Calculated properties

When InNaS2 [R-3m, rhombohedral] is calculated with DFT (r2SCAN), the electronic contribution to the dielectric constant from r2SCAN is 5.36.

When InZnAc2 [Fm-3m, cubic] is calculated with DFT (r2SCAN), the heat of formation is -0.4 eV per atom.

When Sr2ZnTeO6 (C2/m) is measured, the band gap is 4.14 eV (powder, 298 K, diffuse reflectance). When Sr2ZnTeO6 [C2/m] is calculated with hybrid DFT (HSE06), the computed band gap is 3.6 eV.

When GaTi4C3 MAX phase is calculated with DFT (r2SCAN), the cell volume per atom is 12 Å3/atom.

When Pd4Ca3As4 [Immm, orthorhombic] is calculated with DFT (r2SCAN), the net spin moment is 0.0 μB/atom.

When Ga2BaTe2Se2 [Cccm, orthorhombic] is calculated with hybrid DFT (HSE06), the computed Eg (direct) is 1.92 eV and the computed Eg (with SOC) is 1.69 eV.

We ran the RPA on parting layers (on PBEsol's orbitals, with r2SCAN+D4's spacing and relaxation) on MoWZrO8 [P3m1, trigonal] and found that its ACFDT-RPA exfoliation energy E_exf is 25.3 meV Å⁻².

We ran r2SCAN+rVV10 on Bi2Au2Ba [P21/m, monoclinic] and found that its shear modulus is 19 GPa and its E-modulus is 52 GPa.

When the (20-1) face of IrLa2Ge2 [C2/m, monoclinic] is calculated with DFT (r2SCAN), the WF is 2.8 eV.

We ran HSE06, as a correction to r2SCAN+rVV10 on the (110) face of Fe2NiO4 [P4122, tetragonal] (remark: about 0.5 eV more on a face of like energy) and found that its HSE06 depth of the valence band maximum below the vacuum level is 6.36 eV and its electron affinity χ of the lowest-energy surface calculated with HSE06 is 3.43 eV.

We ran DFT (r2SCAN) on AlNb [Cmmm, orthorhombic] and found that its cell volume per atom is 17 Å3/atom.

We ran DFT (r2SCAN) on the (0001) surface of Ni2TiSi [P63/mmc] and found that its adsorption energy of intact H2O (r²SCAN) is -1.02 eV.

We ran DFT (r2SCAN) on In2RhLi [Fm-3m, cubic] and found that its net spin moment is 0.0 μB/atom.

When CdAg5Cl8 [I-4, tetragonal] is calculated with r2SCAN+rVV10, the density ρ is 5.09 g/cm3, the ΔE vs. competing phases is 29 meV atom⁻¹, the atomization energy per atom is 2.78 eV per atom and the density of states at the Fermi level is 0.54 per eV per atom.

When the (013) face of Ir2Ni [Immm, orthorhombic] (slab: large) is calculated with DFT (r2SCAN), the E_ads(O) from r2SCAN is 0.13 eV.

We ran DFT (r2SCAN) on Zn2Rh3Zr [P-3m1, trigonal] and found that its cell volume per atom is 15 Å3/atom.

When the (110) face of SnNiCoSc [F-43m, cubic] is calculated with DFT (r2SCAN), the surface energy per unit area is 1.6 J/m².

We ran the study of doping limits (r2SCAN, against HSE06's band edges) on CuGeAsS [R3m] and found that its E_CBM − E_pin for n-type doping is -0.47 eV, its p-type dopability limit above the valence band edge is -0.78 eV and its minimum of the electron and hole doping limits is -0.78 eV.

We ran DFT (r2SCAN) on PdLaP [P63/mmc, hexagonal] and found that its density ρ is 7.23 g/cm3, its ΔE vs. competing phases is -81 meV atom⁻¹, its atomization energy per atom is 5.25 eV per atom and its density of states at the Fermi level is 0.16 per eV per atom.

When Sc2CdTe4 [Fd-3m, cubic] is calculated with r2SCAN+rVV10, the cell volume per atom is 32 Å3/atom.

When the (110) face of Ru5Mg2B4 [Pbam, orthorhombic] is calculated with DFT (r2SCAN), the WF is 4.6 eV.

When SnAgCu2 [Fm-3m, cubic] is calculated with DFT (r2SCAN), the bulk modulus is 111 GPa.

When V8OsIn7O32 [C2/m, monoclinic] is calculated with DFT (r2SCAN), the bulk modulus is 91 GPa.

We ran HSEsol on Al16Pb7CaTe32 [I422, tetragonal] and found that its cell volume per atom is 31 Å3/atom.

We ran r2SCAN+rVV10 on InZnPd [Cmcm, orthorhombic] and found that its computed band gap is 0.0 eV.

We ran r2SCAN+rVV10 on the (100) surface of SbBr3 [Pnma] and found that its surface energy per unit area is 0.1 J/m².

In experiments on CaSi2 (P-3m1), the volume is 22.25 Å³/atom (diffraction). We ran DFT (r2SCAN) on EuGe2-type CaSi2 and found that its cell volume per atom is 21 Å3/atom.

When the (102) surface of CaAg2Bi2 [P4/nmm] is calculated with r2SCAN+rVV10, the surface energy per unit area is 0.6 J/m².

We ran DFT (r2SCAN) on the (001) face of MoAl6Lu17O36 [P1, triclinic] and found that its surface energy per unit area is 1.5 J/m².

We ran DFT (r2SCAN) on Heusler Ni2LiGe [Fm-3m, cubic] and found that its RMS Fermi velocity vF,rms is 5.53 10⁵ m/s, its a-axis plasma frequency is 6.52 eV, its plasma frequency ωp along b is 6.52 eV and its c-axis plasma energy ħω_p is 6.52 eV.

We ran DFT (r2SCAN) on Ta3Mg5N8 [R-3m, rhombohedral] and found that its shear modulus is 157 GPa and its E-modulus is 377 GPa.

When Nb2FeBa3O9 [P-3m1, trigonal] is calculated with DFT (r2SCAN) (remark: the magnetic order is undecided), the net spin moment is 0.3 μB/atom.